First-principles data

## monoclinic VSnS<sub>3</sub>Se (#8), nanosheet, thickness 1 layer
DFT-LDA results
computed E<sub>g</sub>: 0.00 eV

## monoclinic WS<sub>2</sub> (tungsten disulphide) (#8)
r2SCAN meta-GGA results
computed E<sub>g</sub>: 1.00 eV
experimental value: WS2 (layer-type, P63/mmc): band gap = 1.35 eV

## triclinic TiGeSi<sub>2</sub>N<sub>4</sub>O<sub>2</sub> (#1)
DFT-LDA results
computed E<sub>g</sub>: 2.53 eV

## rhombohedral KInS<sub>2</sub> (#166), (11-20)-oriented surface, 3.9 Å thick
DFT-LDA results
computed E<sub>g</sub>: 2.48 eV

## trigonal SnCd<sub>2</sub>Se<sub>2</sub>Te (#156), (11-20)-oriented surface, 8.4 Å thick
DFT (PBEsol) results
computed E<sub>g</sub>: 0.31 eV

## monoclinic LaYAg<sub>2</sub>W<sub>4</sub>O<sub>16</sub> (#5)
PBE0 results
computed E<sub>g</sub>: 5.14 eV

## tetragonal IrPt<sub>3</sub> (#123)
DFT (PBE) results
computed E<sub>g</sub>: 0.00 eV

## tetragonal AlAsO<sub>4</sub> (aluminium arsenate) (#82)
DFT (PBEsol) results
computed E<sub>g</sub>: 4.11 eV

## orthorhombic ordered Mg<sub>0.8</sub>Zn<sub>0.2</sub>O (#71)
HSE06@PBE results
computed E<sub>g</sub>: 5.22 eV

## scheelite-type calcium selenate, (001)-oriented surface, 11.6 Å thick
HSE06@PBE results
computed E<sub>g</sub>: 5.50 eV

## rhombohedral InCu<sub>3</sub>O<sub>2</sub> (#166), (0001)-oriented surface, 13.0 Å thick
PBEsol+D3(BJ) results
computed E<sub>g</sub>: 0.28 eV

## hexagonal ordered Mg<sub>0.5</sub>Zn<sub>0.5</sub>Se (#186), (10-10)-oriented surface, 10.6 Å thick
HSE06 hybrid DFT results
computed E<sub>g</sub>: 2.50 eV

## LiF (lithium fluoride)
TASK results
computed E<sub>g</sub>: 12.65 eV
experimental value: optical gap = 12.6 eV (lowest exciton)

## monoclinic ScAlGaN<sub>3</sub> (#15)
DFT (PBE) results
computed E<sub>g</sub>: 2.00 eV

## trigonal Ge<sub>5</sub>Si (#156)
HSE06 hybrid DFT results
computed E<sub>g</sub>: 0.81 eV

## rhombohedral ordered In<sub>0.5</sub>Ga<sub>0.5</sub>N (#160)
DFT (PBEsol) results
computed E<sub>g</sub>: 0.21 eV
experimental value: In0.5Ga0.5N (alloy, wurtzite, P63mc): band gap = 1.75 eV (film, 295 K, optical absorption)